Computed values

compound, symmetry, system, functional, remark, result, measured
hexagonal tungsten carbide, -, -, PET-OMat-S (machine-learned potential), -, atomic volume 10.6 Å³ per atom, "volume = 10.38 Å³/atom (300 K, diffraction)"
GaAlN2, P3m1, -3% biaxial strain in the (0001) plane, B3LYP, -, computed E_gap 4.60 eV, -
ZrTaTi2Si4, Cmmm, "(001) biaxial strain, ε_∥ = -2.25%, ε_⊥ = 0", optB88-vdW, -, DOS near E_F (about ±0.2 eV) 0.536 states/eV per atom, -
Hf3GeO8, P-42m, at the lattice parameters of Hf3ZrO8, PBEsol, doubtful: two programs disagree under PBEsol, static ε_r 22.1, -